Simulation summary

Calculations on the Vac_Ni[0] defect in tetragonal GeNiTi [P4/nmm, tetragonal] (24-site supercell, all Δμ = 0 relative to the elemental phases) with HSE06 (remark: doubtful: it includes the strain energy of another functional's geometry) yield a defect formation enthalpy ΔHf of 1.48 eV.

With HSE06, we obtain for tetragonal Cd2HgSTe2 [I-4m2, tetragonal] a calculated largest Eg near the Fermi energy of 0.766 eV and a calculated HOMO-LUMO gap of 0.766 eV.

With r2SCAN, we obtain for a tetragonal Ge2WZr2(100) slab [P4/mbm, tetragonal] (13.6 Å slab) a work function of 3.98 eV.

With r2SCAN, we obtain for the Vac_Sn[0] defect in tetragonal CoK2O4Sn [I-4, tetragonal] (32-atom supercell) a total spin moment per cell of 16 Bohr magnetons and a highest spin moment of any atom of 2.892 Bohr magnetons.

Calculations on the Mo_Ta[0] defect in orthorhombic MoNb2TaW4 [Pmmm, orthorhombic] (32-site supercell, all Δμ = 0 relative to the elemental phases) with mBEEF (remark: doubtful: it includes the strain energy of another functional's geometry) yield a defect formation enthalpy ΔHf of 0.06 eV.

With r2SCAN, we obtain for the (100) surface of ScRhCoSi2 [I-4m2] (7.7 Å film) a specific surface energy of 2.26 J m-2.

Calculations on corundum-type O3Ti2 with MS0 (remark: doubtful: the average over energy may be far from the value at the Fermi level itself, and can even change the other way) yield a mean density of states in a window of roughly ±0.4 eV centred on EF of 0.432 states/eV per atom.

Calculations on a neutral Nb vacancy in a sheet of NbMoSe4 (36-atom cell) with r2SCAN yield a vertical height h between the lowest and highest atoms of 3.462 Å, an average outward displacement of the defect's nearest neighbors of -0.256 Å and a largest atomic shift in the host crystal of 0.488 Å.

With r2SCAN, we obtain for an orthorhombic AgScSe2(001) slab [P212121, orthorhombic] (6.5 Å slab) an ionisation energy of 6.32 eV.

With HSE06, we obtain for the (10-10) surface of Cs3F2Cl [P-3m1] (3.8 Å film) a mean NN distance of 2.735 Å, a film thickness (nucleus to nucleus) of 3.534 Å and a minimum atomic pair distance r_min of 2.549 Å.

With HSE06, we obtain for the (010) surface of Y2CuAl3 [Cm] (11.1 Å film) a calculated band gap Eg of 0.00 eV.

Calculations on Mg substituting for Al in NiAl2O4 [Fd-3m] (1 in 8) with PBEsol yield a cell parameter a of 8.093 Å, an average nearest-neighbor distance at the 6-coordinate dopant site of 2.042 Å and a volumetric strain based on volume per atom of 0.889 %.

Calculations on Cu substituting for Au in Mg2RhAu [P4/mmm] (1 in 8) with HSE06 yield a mean density of states in a window of roughly ±0.4 eV centred on EF of 0.234 states/eV per atom.

With vdW-DF3-opt2, we obtain for a neutral Au-on-Ge antisite in SrAu3Ge [C2/m] (30-atom cell) a mean density of states in a window of roughly ±0.4 eV centred on EF of 0.349 states/eV per atom.

Calculations on a neutral Cd-on-Te antisite in Cd3S2Te [P3m1] (24-atom cell, from the pure elements) with r2SCAN yield a defect formation enthalpy ΔHf of 2.91 eV.

With PBEsol, we obtain for the As_S defect (site 5 of 5) in trigonal MgS5Se3Zn7 [P3m1, trigonal] (1/15 substitution) a ΔE_sub of 2.69 eV.

Calculations on cubic As4Co3IrTi4 [P-43m, cubic] with HSE06 yield a bulk modulus B of 190 GPa.

Calculations on a sheet of trigonal PtSSe [P-3m1, trigonal] (2 layers thick) with optB88-vdW yield an ionisation energy of 5.98 eV.

With LDA, we obtain for a tetragonal MgPd2Y(110) slab [P4/mmm, tetragonal] (9.5 Å slab) a calculated band gap Eg of 0.00 eV.

Calculations on orthorhombic Bi2O8RuTi [Amm2, orthorhombic] with SevenNet-0 (machine-learned potential) (remark: doubtful: the cell and its end members may not have kept one structure) yield a RuBiO4–TiBiO4 mixing energy (Cmcm endmembers as reference) of -27.31 meV per atom.

With r2SCAN, we obtain for a monoclinic Rb2Te5(110) slab [C2/m, monoclinic] (6.7 Å slab) an ionisation energy of 3.98 eV.

With LDA, we obtain for the Vac_S[0] defect in rhombohedral BaMgO8S2 [R-3, rhombohedral] (48-site supercell, all Δμ = 0 relative to the elemental phases) (remark: doubtful: it includes the strain energy of another functional's geometry) a defect formation enthalpy ΔHf of 13.96 eV.

With LDA, we obtain for hexagonal AlCrLa3S7 [P63, hexagonal] (remark: doubtful: the moment doesn't fit the electron count, so bands are partly filled on this k-mesh) a highest spin moment of any atom of 3.215 Bohr magnetons.

Calculations on a (100) film of Ag5MgSr (t ≈ 7 Å, outermost Ag atoms replaced with Au) with MVS (remark: doubtful) yield a mean density of states in a window of roughly ±0.2 eV centred on EF of 0.337 states/eV per atom.

Calculations on an orthorhombic AlInSi2Sr3(010) slab [Imm2, orthorhombic] (9.5 Å slab) with LDA (remark: doubtful: it includes the strain energy of another functional's geometry) yield a specific surface energy of 1.03 J m-2.

Calculations on a monoclinic CoNiPd(001) slab [C2/m, monoclinic] (10.1 Å slab) with EAM (force field) yield a specific surface energy of 1.94 J m-2.

With r2SCAN+SOC, we obtain for orthorhombic CsPSSe2 [Immm, orthorhombic] a calculated minimum direct band gap of 1.729 eV.

With HSE06, we obtain for tetragonal Al2Lu2NSc4 [I4/mmm, tetragonal] a formation energy of -0.69 eV atom⁻¹.

Calculations on an orthorhombic Mo2Ta3W(100) slab [Cmmm, orthorhombic] (4.6 Å slab) with r2SCAN+SOC yield a mean density of states in a window of roughly ±0.2 eV centred on EF of 1.244 states/eV per atom.

Calculations on the In_Fe defect in monoclinic Fe2LiN3Sr2 [C2/c, monoclinic] (1/8 substitution) with HSE06 yield a cell parameter a of 6.664 Å, a unit-cell edge length b of 11.47 Å, a c-axis length of 6.787 Å, an average nearest-neighbor distance at the 3-coordinate dopant site of 2.177 Å and a volumetric strain based on volume per atom of 3.393 %.

In the lab, CuO6Sr2W (I4/m) shows a volume of 12.40 Å³/atom (diffraction). Calculations on double perovskite CuO6Sr2W with PET-OMat-S (machine-learned potential) yield an atomic volume of 12.9 Å^3/atom.

Calculations on the (100) surface of Sn5SSe4 [I4/mmm] (4.2 Å film) with PBEsol yield an electron affinity χ of 3.69 eV.